1. ordered Mo0.5W0.5Te2 [C2/m]: PBE0@PBE calculated minimum direct band gap 2.014 eV
2. omega-phase Hf: LDA cell parameter a 4.860 Å, lattice parameter c 3.032 Å, volumetric mass density 14.34 g/cm3, average nearest-neighbor distance ⟨dNN⟩ 2.881 Å, minimum atomic pair distance r_min 2.806 Å; vs expt.: Hf (P63/mmc): density = 13.2 g/cm³ (293 K)
3. MgBe3O4 (magnesium beryllium oxide) [Cm], (010) surface, 7.1 Å thick film: GGA-PBE CBM depth below vacuum 1.91 eV
4. Pb2SnI6 (lead tin iodide) [P3m1], point defect Al_Pb (site 2 of 2), 1 out of 8: vdW-DF-C09 calculated largest energy gap near the Fermi level 1.279 eV, calculated HOMO-LUMO gap 0.159 eV
5. WMoS3Se [P3m1], Nb substituting for W (site 1 of 2), 16.7% Nb: PBE+D3(BJ) calculated HOMO-LUMO gap 0.000 eV
6. ZrSiO4 [F-43m]: HSE06@PBE calculated minimum direct band gap 6.459 eV
7. Hf2ZrTa3N6 [P3m1], neutral Hf-on-Ta antisite (site 1 of 3), 48-atom cell: r²SCAN+D3(BJ) electronic DOS in a window of about ±0.4 eV centered on the Fermi energy 0.285 states/eV per atom
8. SnGeO4, (100) film, about 10 Å thick ({110} on the underlying tetragonal axes), with S for the outermost O: GGA-PBEsol workfunction 5.87 eV
9. BiSbSTe2, sheet: revPBE CBM depth below vacuum 3.45 eV
10. crednerite MnCuO2, point defect Cd_Mn, 1 out of 9: GGA-PBEsol (remark: not the ground state) cell parameter a 5.500 Å, unit-cell edge length b 2.949 Å, lattice parameter c 5.849 Å, ⟨d⟩ from the doped site to its 4 NNs 2.215 Å, change in cell volume per atom 1.395 %
11. La2O2Se [P-3m1], point defect Ti_La, 1 out of 12: GGA-PBEsol (remark: doubtful) M_tot per cell 0.555 μB, maximum local spin moment 0.220 μB
12. ordered Zr0.5Ti0.5Si (100) surface [Pmn21], 5.5 Å thick film: LDA electronic DOS in a window of about ±0.2 eV centered on the Fermi energy 0.567 states/eV per atom
13. Cd2PI [P3m1]: PET-MAD-S 1.6 (machine-learned potential) (remark: without LO-TO splitting) highest-frequency Γ mode without LO–TO splitting 306 cm^-1
14. In2CTe [R3m], (11-20) surface, 8.0 Å film: PET-OMat-S (machine-learned potential) surface energy σ 0.37 J m⁻²
15. ordered Mg0.75Zn0.25O [P21/m], point defect P_O (next to 3 Mg and 3 Zn), 1 out of 16: GGA-PBE cell parameter a 5.266 Å, unit-cell edge length b 3.078 Å, lattice parameter c 10.36 Å, ⟨d⟩ from the doped site to its 6 NNs 2.359 Å, change in cell volume per atom 6.045 %
16. NaCl-type CsBr (001) surface, 10.8 Å thick film: revPBE+D3(BJ) calculated minimum direct band gap 4.446 eV; vs expt.: bulk CsBr (Pm-3m): band gap = 7.3 eV
17. Ga2TeSe [R3m]: PBE+D3(BJ) formation energy per atom -0.41 eV atom⁻¹
18. SiSe2 [P21/c], Cl substituting for Se (site 1 of 4), 6.25% Cl: PBE+D3(BJ) M_tot per cell 1 μB, maximum local spin moment 0.229 μB
19. In3PSb2 (11-20) surface [P3m1], 4.5 Å thick film: GGA-PBE average nearest-neighbor distance ⟨dNN⟩ 2.678 Å, slab thickness between the outermost nuclei 3.173 Å, minimum atomic pair distance r_min 2.525 Å
20. GaN (gallium nitride), film with its surfaces parallel to the (110) planes, ~8 Å thick, outermost Ga replaced by Al: HSE06@PBE CBM depth below vacuum 3.59 eV
21. khatyrkite (CuAl2), (101) surface, 7.5 Å thick film: r²SCAN workfunction 4.58 eV
22. epsilon-FeSi [P213]: GGA-PBE cell parameter a 4.464 Å, volumetric mass density 6.267 g/cm3, average nearest-neighbor distance ⟨dNN⟩ 2.286 Å, minimum atomic pair distance r_min 2.286 Å; vs expt.: a = 4.495 Å (cubic B20, X-ray diffraction), density = 6.1 g/cm³ (cubic, 298 K)
23. intermetallic SrInSn [P63/mmc]: r²SCAN calculated bandgap energy 0.00 eV
24. YTiGe [P4/nmm], neutral Y-on-Ti antisite, 24-atom cell: GGA-PBEsol electronic DOS in a window of about ±0.4 eV centered on the Fermi energy 1.062 states/eV per atom
25. PdNi4 [C2/m], (100) surface, 10.8 Å film: r²SCAN calculated bandgap energy 0.00 eV
26. Ga3P2Sb [P3m1], Cd substituting for Ga (site 3 of 6), 16.7% Cd: GGA-PBE calculated HOMO-LUMO gap 0.000 eV
27. TiNbS4 (titanium niobium sulfide) [Cmmm], (100) surface, 12.5 Å thick film: GGA-PBE surface energy σ 0.35 J m⁻²
28. Cs4PdPtC4 (cesium palladium platinum carbide) [P-3m1], point defect Ag_Pd, 1 out of 4: SCAN (remark: doubtful) M_tot per cell 0.500 μB, maximum local spin moment 0.017 μB
29. Zr4As5P3 [Pm]: GGA-PBEsol avg. distance from As to its 7 NNs 2.765 Å, avg. distance from P to its 7 NNs 2.719 Å
30. NaNbS2 (sodium niobium sulfide) [P63/mmc]: GGA-PBE formation energy per atom -1.26 eV atom⁻¹
31. ordered NiGe0.5Si0.5 [Pmn21]: GGA-PBEsol minimum optical phonon frequency ω_min at the Γ point (imaginary modes negative) 125.8 cm^-1
32. MgCd2Zn2Te5 (magnesium cadmium zinc telluride) [Imm2], (010) surface, 6.7 Å thick film: r²SCAN E_vac − E_VBM 5.36 eV